{"formula": "TaNb3O8", "sg": "Pmmm", "case": "+1.5% biaxial strain in the (001) plane", "xc": "r2SCAN", "longest center-to-vertex distance in the Ta coordination polyhedron [Å]": 2.076, "strain along the (001) plane normal [%]": -0.666}
{"formula": "orthorhombic MgSeO4", "sg": "Cmcm", "xc": "LDA", "calculated band-gap energy [eV]": 2.74}
{"formula": "hcp Ag", "sg": "P6_3/mmc", "xc": "r2SCAN", "DOS near E_F (about ±0.2 eV) [states/eV per atom]": 0.266, "average band velocity magnitude at E_F [10⁵ m/s]": 14.23}
{"formula": "monoclinic SnGeSi2O8", "sg": "P2/m", "case": "+3% [010] uniaxial strain", "xc": "PBE", "ε(0)": 14.1}
{"formula": "monoclinic ScMo2Cr", "sg": "P2/m", "case": "biaxially strained by +2% in the (100) plane, cell otherwise fixed", "xc": "PBEsol", "calculated band-gap energy [eV]": 0.00}
{"formula": "LaGaO3", "sg": "Imma", "case": "+1.5% uniaxial strain along [001], other dimensions held", "xc": "HSE06", "calculated band-gap energy [eV]": 4.71, "experiment": "unstrained LaGaO3 (orthorhombic perovskite, Pnma): band gap = 4.4 eV"}
{"formula": "Sn3HfO8", "sg": "R-3", "xc": "PBE", "formation enthalpy [eV/atom]": -2.01}
{"formula": "PrLuAgZn", "sg": "P4mm", "xc": "WC", "remark": "doubtful", "DOS near E_F (about ±0.2 eV) [states/eV per atom]": 3.262, "spin polarisation of the electronic states near the Fermi level [%]": 81.24, "largest on-site spin moment [μB]": 2.248}
{"formula": "monoclinic ordered Cs0.5Na1.5S", "sg": "C2/m", "xc": "r2SCAN", "remark": "doubtful", "hole effective mass (harmonic mean over directions) [m_e]": 1.589}
{"formula": "orthorhombic NaIO2H2", "sg": "Cmcm", "case": "lattice fixed to that of NaIO2F2", "xc": "LAK", "electron band mass [m_e]": 0.68}
{"formula": "orthorhombic MgCd2S3", "sg": "Pmn2_1", "xc": "PBE", "calculated band-gap energy [eV]": 1.59}
{"formula": "TiO2", "sg": "P42/nmc", "case": "on the lattice of HfO2", "xc": "BLYP", "lowest ω_opt(Γ) (< 0 if imaginary) [1/cm]": -177.2}
{"formula": "monoclinic ordered SnSe1.25S0.75", "sg": "Cm", "case": "+0.5% [100] uniaxial strain", "xc": "PBE+D3", "remark": "doubtful", "hole effective mass (harmonic mean over directions) [m_e]": 0.736}
{"formula": "rhombohedral BiSbTe3", "sg": "R-3m", "case": "-1.5% [1-100] uniaxial strain", "xc": "PBE+D3(BJ)", "mean lateral strain ε_lat [%]": 0.503}
{"formula": "trigonal ZrV5CN5", "sg": "P3m1", "case": "(0001) in-plane biaxial strain of +2%", "xc": "revTPSS", "DOS near E_F (about ±0.4 eV) [states/eV per atom]": 0.469}
{"formula": "trigonal CdZnSeTe", "sg": "P3m1", "case": "-3% [1-100] uniaxial strain", "xc": "HSE06+D3(BJ)", "calculated min. direct gap [eV]": 1.451}
{"formula": "Sr2HfTiO6", "sg": "I4/m", "case": "-1.5% biaxial strain in the (001) plane, other dimensions held", "xc": "SevenNet-l3i5+D3(BJ) (machine-learned potential)", "E_strained − E_unstrained [meV atom⁻¹]": 6.714, "average of the two in-plane principal stresses (tension taken as positive) [GPa]": -5.711}
{"formula": "hexagonal HfV4C3", "sg": "P6_3/mmc", "xc": "r2SCAN", "volume per atom [Å³/atom]": 11.2}
{"formula": "TaVN2", "sg": "P3m1", "case": "-2% uniaxial strain along [0001]", "xc": "PET-OMat-S (machine-learned potential)", "E_strained − E_unstrained [meV atom⁻¹]": 7.146, "axial stress under uniaxial loading (tensile positive) [GPa]": -10.64}
{"formula": "LiAsSe2", "sg": "Cc", "xc": "r2SCAN", "shortest interatomic distance involving Li [Å]": 2.772}
{"formula": "cubic perovskite CsPbF3", "xc": "LDA", "calculated band-gap energy [eV]": 2.54}
{"formula": "tetragonal BaSrTi2O6", "sg": "P4/mmm", "case": "(110) in-plane biaxial strain of -1%", "xc": "PBE", "volume per atom [Å³/atom]": 12.5}
{"formula": "trigonal Li2CaMgP2O8", "sg": "P-3", "xc": "PBE", "polycrystalline shear modulus in the Voigt-Reuss-Hill approximation [GPa]": 46.44, "aggregate Young's modulus Y (VRH) [GPa]": 119.3, "elastic constant C11 [GPa]": 159.4, "elastic constant C12 [GPa]": 72.49, "elastic constant C13 [GPa]": 53.85}
{"formula": "orthorhombic MoCo2Ni", "sg": "Pmm2", "case": "lattice fixed to that of MnCo2Ni", "xc": "PBE", "remark": "doubtful", "largest on-site spin moment [μB]": 1.176}
{"formula": "monoclinic CuCr2S4", "sg": "P2/m", "xc": "SevenNet-0 (machine-learned potential)", "volume per atom [Å³/atom]": 16.9, "experiment": "CuCr2S4 (Fd-3m): volume = 16.88 Å³/atom (diffraction)"}
{"formula": "trigonal MgCdZnTe3", "sg": "P3m1", "xc": "MACE-MPA-0+D3(BJ) (machine-learned potential)", "lowest ω_opt(Γ) (< 0 if imaginary) [1/cm]": 24.11}
{"formula": "monoclinic CSi3", "sg": "Pm", "xc": "LDA", "DOS near E_F (about ±0.4 eV) [states/eV per atom]": 0.164}
{"formula": "trigonal Sn3S5Se", "sg": "P3m1", "case": "-1.5% [0001] uniaxial strain", "xc": "PBE+D3(BJ)", "volume per atom [Å³/atom]": 22.6}
{"formula": "hexagonal ordered Ta0.5Nb0.5C", "sg": "P-6m2", "case": "(11-20) in-plane biaxial strain of -2.4%", "xc": "PBE", "strain along the (11-20) plane normal [%]": 1.562}
{"formula": "In8SeS4Te3", "sg": "Cmm2", "case": "-1.5% uniaxial strain along [001]", "xc": "PBEsol", "volume per atom [Å³/atom]": 26.8}
{"formula": "tetragonal Fe3Co3Pb2C2", "sg": "P-4m2", "xc": "LDA", "DOS near E_F (about ±0.2 eV) [states/eV per atom]": 0.908, "spin polarisation of the electronic states near the Fermi level [%]": -7.85, "largest on-site spin moment [μB]": 0.488}
{"formula": "trigonal HfTiNbN3", "sg": "P-3m1", "xc": "PBEsol", "DOS near E_F (about ±0.4 eV) [states/eV per atom]": 0.396}